## BaZrPI (R3m)
HSE06 hybrid DFT results
remark: doubtful: the average over energy may be far from the value at the Fermi level itself, and can even change the other way
density of electronic states g(E) within roughly 0.2 eV on either side of the Fermi level: 0.211 states/eV per atom

## Y<sub>2</sub>ZrC<sub>3</sub> (P-3m1), cell parameters taken from Y<sub>2</sub>ZrN<sub>3</sub>
LAK results
density of electronic states g(E) within roughly 0.2 eV on either side of the Fermi level: 0.549 states/eV per atom

## MgLi<sub>5</sub> (P-62m)
HSE12 results
density of electronic states g(E) within roughly 0.2 eV on either side of the Fermi level: 0.348 states/eV per atom

## MnAg2Sn (Fm-3m), on the lattice of MnPd2Sn
DFT (PBEsol) results
density of electronic states g(E) within roughly 0.2 eV on either side of the Fermi level: 0.365 states/eV per atom
average v<sub>F</sub>: 6.713 10⁵ m/s
spin polarization around the Fermi energy: -35.10 %
elastic modulus C<sub>11</sub>: 161.6 GPa
elastic modulus C<sub>12</sub>: 172.7 GPa
elastic modulus C<sub>44</sub>: 86.77 GPa

## TiMnPdCd (Pmmm), -0.75% biaxial strain in the (010) plane
MS0 results
remark: doubtful
density of electronic states g(E) within roughly 0.2 eV on either side of the Fermi level: 0.697 states/eV per atom
average v<sub>F</sub>: 3.597 10⁵ m/s
spin polarization around the Fermi energy: -17.18 %
highest spin moment of any atom: 3.266 μ_B

## PdNiPtSi<sub>2</sub> (Pmc2<sub>1</sub>), +2.4% equibiaxial strain in (100), other strain components zero
HSE06 hybrid DFT results
density of electronic states g(E) within roughly 0.2 eV on either side of the Fermi level: 0.110 states/eV per atom
ΔE vs. the undeformed cell: 19.78 meV/atom
avg. in-plane stress (+ = tension): 9.224 GPa

## TaNbCr4Mo2 (P-4m2)
OFR2 results
density of electronic states g(E) within roughly 0.2 eV on either side of the Fermi level: 0.567 states/eV per atom

## AuSn<sub>4</sub> (I4<sub>1</sub>/a)
TM results
density of electronic states g(E) within roughly 0.2 eV on either side of the Fermi level: 0.488 states/eV per atom
E − E(Ccce): 42.60 meV/atom

## L12 PtNi<sub>3</sub>
TPSS results
density of electronic states g(E) within roughly 0.2 eV on either side of the Fermi level: 1.485 states/eV per atom
average v<sub>F</sub>: 2.649 10⁵ m/s
spin polarization around the Fermi energy: -66.32 %
highest spin moment of any atom: 0.723 μ_B

## CoPt<sub>6</sub>Sn (P4/mmm), under biaxial strain of +2% in the (001) plane
HSE06 hybrid DFT results
density of electronic states g(E) within roughly 0.2 eV on either side of the Fermi level: 0.358 states/eV per atom
spin polarization around the Fermi energy: -14.89 %
highest spin moment of any atom: 2.529 μ_B

## Lu<sub>3</sub>As<sub>2</sub>Se (P-3m1), cell parameters taken from Sc<sub>3</sub>As<sub>2</sub>Se
vdW-DF-cx results
density of electronic states g(E) within roughly 0.2 eV on either side of the Fermi level: 0.211 states/eV per atom

## NiPt (Amm2), uniaxial strain ε = +0.5% along [001]
r2SCAN meta-GGA results
density of electronic states g(E) within roughly 0.2 eV on either side of the Fermi level: 1.072 states/eV per atom
spin polarization around the Fermi energy: -71.87 %
highest spin moment of any atom: 0.974 μ_B
ΔE vs. the undeformed cell: 0.072 meV/atom
uniaxial stress (+ tensile, − compressive): 0.733 GPa
experimental value: unstrained Ni0.5Pt0.5 (alloy, Fm-3m): ordered moment = 0.28 μB (for Ni, magnetic diffuse neutron scattering)

## cubic lanthanum cobalt oxide (Pm-3m)
BLYP results
density of electronic states g(E) within roughly 0.2 eV on either side of the Fermi level: 0.896 states/eV per atom
spin polarization around the Fermi energy: -79.74 %

## simple cubic bismuth
WC results
density of electronic states g(E) within roughly 0.2 eV on either side of the Fermi level: 0.538 states/eV per atom
average v<sub>F</sub>: 17.16 10⁵ m/s

## ReSTe (P6<sub>3</sub>mc)
optB88-vdW results
density of electronic states g(E) within roughly 0.2 eV on either side of the Fermi level: 0.877 states/eV per atom
Voigt–Reuss–Hill shear modulus: 22.33 GPa
Young's modulus E in the Hill approximation: 57.96 GPa
elastic modulus C<sub>11</sub>: 107.1 GPa
elastic modulus C<sub>12</sub>: 33.25 GPa
elastic modulus C<sub>13</sub>: 28.05 GPa

## TaZr<sub>2</sub>S<sub>2</sub>Se<sub>4</sub> (P3m1)
r2SCAN+D3(BJ) results
density of electronic states g(E) within roughly 0.2 eV on either side of the Fermi level: 0.377 states/eV per atom

## Zr<sub>2</sub>TaTe<sub>6</sub> (C2/m), sheared by +4.5% between the [100] and [010] axes
r2SCAN+rVV10 results
density of electronic states g(E) within roughly 0.2 eV on either side of the Fermi level: 0.432 states/eV per atom

## LaCu5 (F-43m), on the lattice of LaAg5
r2SCAN+SOC results
density of electronic states g(E) within roughly 0.2 eV on either side of the Fermi level: 0.715 states/eV per atom

## V<sub>2</sub>TiSi<sub>2</sub>C<sub>5</sub> (P3m1)
rSCAN results
remark: doubtful: the average over energy may be far from the value at the Fermi level itself, and can even change the other way
density of electronic states g(E) within roughly 0.2 eV on either side of the Fermi level: 0.405 states/eV per atom

## Ag<sub>2</sub>SnSbSe<sub>4</sub> (P2/m), under biaxial strain of -2.4% in the (001) plane
v2-sregTM results
density of electronic states g(E) within roughly 0.2 eV on either side of the Fermi level: 0.203 states/eV per atom

## Pd4Sn2BiSb (F222)
r2SCAN meta-GGA results
density of electronic states g(E) within roughly 0.2 eV on either side of the Fermi level: 0.462 states/eV per atom

## Nb2WMo (Fm-3m)
DFT-LDA results
density of electronic states g(E) within roughly 0.2 eV on either side of the Fermi level: 0.558 states/eV per atom
average v<sub>F</sub>: 8.528 10⁵ m/s

## SrMgAuSi<sub>2</sub> (I-4m2)
r2SCAN-L results
density of electronic states g(E) within roughly 0.2 eV on either side of the Fermi level: 0.235 states/eV per atom

## Pd<sub>3</sub>In<sub>2</sub> (P-3m1)
HSE06 hybrid DFT results
density of electronic states g(E) within roughly 0.2 eV on either side of the Fermi level: 0.354 states/eV per atom

## LaAu<sub>2</sub>ZnGe (P4/nmm), cell parameters taken from LaAu<sub>2</sub>ZnSn
mBEEF results
remark: doubtful
density of electronic states g(E) within roughly 0.2 eV on either side of the Fermi level: 0.383 states/eV per atom

## Mg<sub>3</sub>Y<sub>2</sub>Co<sub>2</sub> (C2/m)
r2SCAN meta-GGA results
density of electronic states g(E) within roughly 0.2 eV on either side of the Fermi level: 0.677 states/eV per atom

## TaMoCo<sub>5</sub>Cu (P4/mmm)
r2SCAN meta-GGA results
density of electronic states g(E) within roughly 0.2 eV on either side of the Fermi level: 0.321 states/eV per atom
spin polarization around the Fermi energy: -12.19 %
highest spin moment of any atom: 0.973 μ_B

## Mg2Sc2Ti (I4/mmm)
DFT (PBEsol) results
density of electronic states g(E) within roughly 0.2 eV on either side of the Fermi level: 0.871 states/eV per atom

## L12 Ag<sub>3</sub>In, uniaxially strained by +2.4% along [110], zero transverse strain
vdW-DF-cx results
density of electronic states g(E) within roughly 0.2 eV on either side of the Fermi level: 0.303 states/eV per atom
average v<sub>F</sub>: 12.17 10⁵ m/s
ΔE vs. the undeformed cell: 4.512 meV/atom
uniaxial stress (+ tensile, − compressive): 3.082 GPa

## SrRh<sub>2</sub>Se<sub>6</sub> (P-31m)
HISS results
density of electronic states g(E) within roughly 0.2 eV on either side of the Fermi level: 0.303 states/eV per atom

## CaCu<sub>2</sub>O<sub>3</sub> (Cmmm)
DFT (PBEsol) results
density of electronic states g(E) within roughly 0.2 eV on either side of the Fermi level: 0.326 states/eV per atom
Voigt–Reuss–Hill shear modulus: 48.78 GPa
Young's modulus E in the Hill approximation: 128.5 GPa
Poisson's ratio (Voigt–Reuss–Hill average): 0.317
polycrystalline P-wave velocity: 5.985 km s⁻¹
polycrystalline shear wave velocity: 3.097 km s⁻¹

## Co<sub>4</sub>NiPt<sub>4</sub>Cu (Cm), P = 3 GPa
DFT (PBEsol) results
density of electronic states g(E) within roughly 0.2 eV on either side of the Fermi level: 1.008 states/eV per atom
spin polarization around the Fermi energy: -57.50 %
highest spin moment of any atom: 1.901 μ_B